formula	space group	system	functional	remark	result	experimental value
Mg2ZnSn2	P2/c	-	RPBE	doubtful: it includes the strain energy of another functional's geometry	formation energy 0.09 eV per atom	-
NiCo2Li3O6	C2/m	-	PET-OMat-S (machine-learned potential)	-	lowest optical phonon at the zone centre (negative if imaginary) 165.6 cm⁻¹	-
IrRuSi4	P4/mmm	-	r2SCAN	doubtful: it includes the strain energy of another functional's geometry	formation energy -0.37 eV per atom	-
Ba2ZrTiO6	P4/mmm	+2.4% biaxial strain in the (001) plane	r2SCAN+SOC	doubtful	hole mass (harmonic mean over directions) 1.359 m_e	-
Sn3PbO4	Cm	at a pressure of 1 GPa	GLLB-SC	doubtful	hole mass (harmonic mean over directions) 1.870 m_e	-
delafossite AgInO2	R-3m	+1% biaxial strain in the (0001) plane	PET-MAD-S 1.6 (machine-learned potential)	-	volume 15.0 Å³ per atom	unstrained AgInO2 (R-3m): volume = 14.63 Å³/atom (diffraction)
CdZnF4	Cmmm	at 9 GPa	PBEsol	-	volume 12.4 Å³ per atom	-
Ni4InGaAl2	Pmmm	-	PET-OMat-S (machine-learned potential)	-	formation energy -0.41 eV per atom	-
SnSi3O8	C2/m	+1% biaxial strain in the (010) plane	HSE06@PBE	-	calculated band gap 5.25 eV	-
Al3Ga2InN6	Cm	at a pressure of 4 GPa	PBE	doubtful	hole mass (harmonic mean over directions) 0.722 m_e	-
ordered PbTe0.5S0.5	P-4m2	-	PBEsol	-	density 5.978 g/cm³; mean distance to the nearest neighbour 2.896 Å; lattice constant a 4.922 Å; lattice constant c 6.582 Å; mean distance from the Pb site to its 4 nearest neighbours 2.968 Å	-
Zn3Sc	P63/mmc	-	PBEsol	-	lattice constant a 5.806 Å; lattice constant c 4.315 Å; density 6.357 g/cm³; mean distance to the nearest neighbour 2.707 Å	-
MgCd3Zn3O7	Cm	+0.8% uniaxial strain along [001]	PBE	-	volume 14.2 Å³ per atom	-
Co6TiAgC2	P4/mmm	-	PBE	-	calculated band gap 0.00 eV	-
BaTi2SnO6	Fm-3m	-	SevenNet-l3i5 (machine-learned potential)	-	formation energy -2.63 eV per atom	-
MgScSe2I	I-4m2	-	optB86b-vdW	-	volume 29.4 Å³ per atom	-